Simulation summary

When Bi2Ti2O7 (bismuth pyrotitanate) [No. 12] is calculated with r2SCAN, the position of the strongest Raman peak is 66 cm-1, the percentage of the total Raman spectral area in the strongest line is 22, the scattering efficiency of the strongest Raman-active phonon is 700 ×10⁻⁹ per cm per sr, the total Raman scattering efficiency is 3200 ×10⁻⁹ per cm per sr and the average high-frequency dielectric constant ε_∞ is 5.04.
We ran r2SCAN on Na2PdCl4 (disodium tetrachloropalladate) [No. 130] and found that its position of the strongest Raman peak is 297 cm-1, its percentage of the total Raman spectral area in the strongest line is 45, its scattering efficiency of the strongest Raman-active phonon is 400 ×10⁻⁹ per cm per sr, its total Raman scattering efficiency is 900 ×10⁻⁹ per cm per sr and its average high-frequency dielectric constant ε_∞ is 2.93.
When S1 Se3 Si2 [No. 8] is calculated with r2SCAN+rVV10 and r2SCAN, the position of the strongest Raman peak is 297 cm-1, the percentage of the total Raman spectral area in the strongest line is 37, the scattering efficiency of the strongest Raman-active phonon is 1000 ×10⁻⁹ per cm per sr, the total Raman scattering efficiency is 2700 ×10⁻⁹ per cm per sr and the average high-frequency dielectric constant ε_∞ is 4.55.
We ran r2SCAN on In2TeO6 (indium tellurate) [No. 150] and found that its position of the strongest Raman peak is 721 cm-1, its percentage of the total Raman spectral area in the strongest line is 48, its scattering efficiency of the strongest Raman-active phonon is 200 ×10⁻⁹ per cm per sr, its total Raman scattering efficiency is 410 ×10⁻⁹ per cm per sr and its average high-frequency dielectric constant ε_∞ is 4.01.
We ran r2SCAN+rVV10 and r2SCAN on Ba1 In2 Se2 Te2 [No. 66] and found that its position of the strongest Raman peak is 157 cm-1, its percentage of the total Raman spectral area in the strongest line is 40, its scattering efficiency of the strongest Raman-active phonon is 7500 ×10⁻⁹ per cm per sr, its total Raman scattering efficiency is 19000 ×10⁻⁹ per cm per sr and its average high-frequency dielectric constant ε_∞ is 6.57.
When WOCl4 (tungsten tetrachloride oxide) [No. 79] is calculated with r2SCAN+rVV10 and r2SCAN, the position of the strongest Raman peak is 820 cm-1, the percentage of the total Raman spectral area in the strongest line is 26, the scattering efficiency of the strongest Raman-active phonon is 1400 ×10⁻⁹ per cm per sr, the total Raman scattering efficiency is 5200 ×10⁻⁹ per cm per sr and the average high-frequency dielectric constant ε_∞ is 4.14.
When P2 Pt1 Si3 [No. 1] is calculated with r2SCAN, the position of the strongest Raman peak is 330 cm-1, the percentage of the total Raman spectral area in the strongest line is 22, the scattering efficiency of the strongest Raman-active phonon is 6200 ×10⁻⁹ per cm per sr, the total Raman scattering efficiency is 28000 ×10⁻⁹ per cm per sr and the average high-frequency dielectric constant ε_∞ is 16.34.
We ran r2SCAN+rVV10 and r2SCAN on ZnTe (zinc telluride) [No. 186] and found that its position of the strongest Raman peak is 180 cm-1, its percentage of the total Raman spectral area in the strongest line is 17, its scattering efficiency of the strongest Raman-active phonon is 7.5 ×10⁻⁹ per cm per sr, its total Raman scattering efficiency is 45 ×10⁻⁹ per cm per sr and its average high-frequency dielectric constant ε_∞ is 7.78. Experiment gives ZnTe (F-43m) an electronic permittivity of 7.28.
We ran r2SCAN+rVV10 and r2SCAN on Bi1 O1 Sb1 Sr4 [No. 107] and found that its position of the strongest Raman peak is 136 cm-1, its percentage of the total Raman spectral area in the strongest line is 20, its scattering efficiency of the strongest Raman-active phonon is 220 ×10⁻⁹ per cm per sr, its total Raman scattering efficiency is 1100 ×10⁻⁹ per cm per sr and its average high-frequency dielectric constant ε_∞ is 7.61.
When WSe2 (tungsten(IV) selenide) [No. 186] is calculated with r2SCAN+rVV10 and r2SCAN, the position of the strongest Raman peak is 255 cm-1, the percentage of the total Raman spectral area in the strongest line is 74, the scattering efficiency of the strongest Raman-active phonon is 2600 ×10⁻⁹ per cm per sr, the total Raman scattering efficiency is 3500 ×10⁻⁹ per cm per sr and the average high-frequency dielectric constant ε_∞ is 11.61.
We ran r2SCAN on Ca4 Ge1 N4 [No. 14] and found that its position of the strongest Raman peak is 110 cm-1, its percentage of the total Raman spectral area in the strongest line is 9, its scattering efficiency of the strongest Raman-active phonon is 130 ×10⁻⁹ per cm per sr, its total Raman scattering efficiency is 1400 ×10⁻⁹ per cm per sr and its average high-frequency dielectric constant ε_∞ is 5.47.
When Ag1 Bi1 Ca2 S4 [No. 42] is calculated with r2SCAN, the position of the strongest Raman peak is 185 cm-1, the percentage of the total Raman spectral area in the strongest line is 20, the scattering efficiency of the strongest Raman-active phonon is 52000 ×10⁻⁹ per cm per sr, the total Raman scattering efficiency is 260000 ×10⁻⁹ per cm per sr and the average high-frequency dielectric constant ε_∞ is 9.13.
We ran r2SCAN+rVV10 and r2SCAN on Cu2MgSiTe4 [I-42m] and found that its position of the strongest Raman peak is 150 cm-1, its percentage of the total Raman spectral area in the strongest line is 56, its scattering efficiency of the strongest Raman-active phonon is 17000 ×10⁻⁹ per cm per sr, its total Raman scattering efficiency is 30000 ×10⁻⁹ per cm per sr and its average high-frequency dielectric constant ε_∞ is 9.25.
We ran r2SCAN on HfZrO4 (hafnium zirconate) [No. 109] and found that its position of the strongest Raman peak is 307 cm-1, its percentage of the total Raman spectral area in the strongest line is 52, its scattering efficiency of the strongest Raman-active phonon is 300 ×10⁻⁹ per cm per sr, its total Raman scattering efficiency is 570 ×10⁻⁹ per cm per sr and its average high-frequency dielectric constant ε_∞ is 4.90.
When tetragonal lanthanum orthoniobate is calculated with r2SCAN, the position of the strongest Raman peak is 807 cm-1, the percentage of the total Raman spectral area in the strongest line is 24, the scattering efficiency of the strongest Raman-active phonon is 300 ×10⁻⁹ per cm per sr, the total Raman scattering efficiency is 1200 ×10⁻⁹ per cm per sr and the average high-frequency dielectric constant ε_∞ is 4.33.
When T2-MgAl2C2 [P-3m1] is calculated with r2SCAN, the position of the strongest Raman peak is 388 cm-1, the percentage of the total Raman spectral area in the strongest line is 84, the scattering efficiency of the strongest Raman-active phonon is 690 ×10⁻⁹ per cm per sr, the total Raman scattering efficiency is 830 ×10⁻⁹ per cm per sr and the average high-frequency dielectric constant ε_∞ is 7.28.
We ran r2SCAN on Cu6TaVS8 [P-4m2] and found that its position of the strongest Raman peak is 396 cm-1, its percentage of the total Raman spectral area in the strongest line is 30, its scattering efficiency of the strongest Raman-active phonon is 1300 ×10⁻⁹ per cm per sr, its total Raman scattering efficiency is 4400 ×10⁻⁹ per cm per sr and its average high-frequency dielectric constant ε_∞ is 6.29.
When orthorhombic Sr2ScGaO5 is calculated with r2SCAN, the position of the strongest Raman peak is 700 cm-1, the percentage of the total Raman spectral area in the strongest line is 31, the scattering efficiency of the strongest Raman-active phonon is 40 ×10⁻⁹ per cm per sr, the total Raman scattering efficiency is 130 ×10⁻⁹ per cm per sr and the average high-frequency dielectric constant ε_∞ is 3.65.
We ran r2SCAN on F6 Hf1 Sn1 [No. 225] and found that its position of the strongest Raman peak is 618 cm-1, its percentage of the total Raman spectral area in the strongest line is 60, its scattering efficiency of the strongest Raman-active phonon is 38 ×10⁻⁹ per cm per sr, its total Raman scattering efficiency is 62 ×10⁻⁹ per cm per sr and its average high-frequency dielectric constant ε_∞ is 2.26.
We ran r2SCAN+rVV10 and r2SCAN on Ag2 Mg1 Se4 Sn1 [No. 82] and found that its position of the strongest Raman peak is 193 cm-1, its percentage of the total Raman spectral area in the strongest line is 47, its scattering efficiency of the strongest Raman-active phonon is 16000 ×10⁻⁹ per cm per sr, its total Raman scattering efficiency is 34000 ×10⁻⁹ per cm per sr and its average high-frequency dielectric constant ε_∞ is 7.33.
We ran r2SCAN+rVV10 and r2SCAN on 2H-WS2 [P63/mmc] and found that its position of the strongest Raman peak is 357 cm-1, its percentage of the total Raman spectral area in the strongest line is 59, its scattering efficiency of the strongest Raman-active phonon is 1700 ×10⁻⁹ per cm per sr, its total Raman scattering efficiency is 3000 ×10⁻⁹ per cm per sr and its average high-frequency dielectric constant ε_∞ is 10.51. In experiments on WS2 (3R, R3m), the electronic permittivity is 6.8 (along c, from reflectance at 0.83 um, at liquid-nitrogen temperature).
We ran r2SCAN+rVV10 and r2SCAN on SnHPO3 (stannous phosphite) [No. 9] and found that its position of the strongest Raman peak is 2451 cm-1, its percentage of the total Raman spectral area in the strongest line is 21, its scattering efficiency of the strongest Raman-active phonon is 190 ×10⁻⁹ per cm per sr, its total Raman scattering efficiency is 870 ×10⁻⁹ per cm per sr and its average high-frequency dielectric constant ε_∞ is 3.49.
We ran r2SCAN+rVV10 and r2SCAN on C4H4Li2O6 (dilithium tartrate) [No. 20] and found that its position of the strongest Raman peak is 3163 cm-1, its percentage of the total Raman spectral area in the strongest line is 24, its scattering efficiency of the strongest Raman-active phonon is 72 ×10⁻⁹ per cm per sr, its total Raman scattering efficiency is 290 ×10⁻⁹ per cm per sr and its average high-frequency dielectric constant ε_∞ is 2.37.
We ran r2SCAN on BaAgSF [P4/nmm] and found that its position of the strongest Raman peak is 63 cm-1, its percentage of the total Raman spectral area in the strongest line is 37, its scattering efficiency of the strongest Raman-active phonon is 340 ×10⁻⁹ per cm per sr, its total Raman scattering efficiency is 910 ×10⁻⁹ per cm per sr and its average high-frequency dielectric constant ε_∞ is 4.69.
When Co2FeSi [Fm-3m] is calculated with r2SCAN, the position of the strongest Raman peak is 273 cm-1.
We ran r2SCAN on sillenite Bi12GeO20 and found that its position of the strongest Raman peak is 328 cm-1, its percentage of the total Raman spectral area in the strongest line is 22, its scattering efficiency of the strongest Raman-active phonon is 730 ×10⁻⁹ per cm per sr, its total Raman scattering efficiency is 3300 ×10⁻⁹ per cm per sr and its average high-frequency dielectric constant ε_∞ is 5.67.
When Lu5 O24 Y11 [No. 1] is calculated with r2SCAN, the position of the strongest Raman peak is 376 cm-1, the percentage of the total Raman spectral area in the strongest line is 21, the scattering efficiency of the strongest Raman-active phonon is 40 ×10⁻⁹ per cm per sr, the total Raman scattering efficiency is 190 ×10⁻⁹ per cm per sr and the average high-frequency dielectric constant ε_∞ is 3.79.
We ran r2SCAN+rVV10 and r2SCAN on As1 Ca1 La1 S1 [No. 160] and found that its position of the strongest Raman peak is 166 cm-1, its percentage of the total Raman spectral area in the strongest line is 27, its scattering efficiency of the strongest Raman-active phonon is 2000 ×10⁻⁹ per cm per sr, its total Raman scattering efficiency is 7400 ×10⁻⁹ per cm per sr and its average high-frequency dielectric constant ε_∞ is 8.05.
When Ca1 Ga2 O7 Sb2 [No. 155] is calculated with r2SCAN, the position of the strongest Raman peak is 603 cm-1, the percentage of the total Raman spectral area in the strongest line is 24, the scattering efficiency of the strongest Raman-active phonon is 150 ×10⁻⁹ per cm per sr, the total Raman scattering efficiency is 620 ×10⁻⁹ per cm per sr and the average high-frequency dielectric constant ε_∞ is 3.59.
We ran r2SCAN on α-triberyllium dinitride and found that its position of the strongest Raman peak is 662 cm-1, its percentage of the total Raman spectral area in the strongest line is 31, its scattering efficiency of the strongest Raman-active phonon is 25 ×10⁻⁹ per cm per sr, its total Raman scattering efficiency is 80 ×10⁻⁹ per cm per sr and its average high-frequency dielectric constant ε_∞ is 4.31.
We ran r2SCAN on Al1 Cu1 S1 Te1 [No. 9] and found that its position of the strongest Raman peak is 233 cm-1, its percentage of the total Raman spectral area in the strongest line is 54, its scattering efficiency of the strongest Raman-active phonon is 2600 ×10⁻⁹ per cm per sr, its total Raman scattering efficiency is 4800 ×10⁻⁹ per cm per sr and its average high-frequency dielectric constant ε_∞ is 7.49.
We ran r2SCAN on H9 K1 Na1 Re1 [No. 62] and found that its position of the strongest Raman peak is 2095 cm-1, its percentage of the total Raman spectral area in the strongest line is 35, its scattering efficiency of the strongest Raman-active phonon is 380 ×10⁻⁹ per cm per sr, its total Raman scattering efficiency is 1100 ×10⁻⁹ per cm per sr and its average high-frequency dielectric constant ε_∞ is 2.87.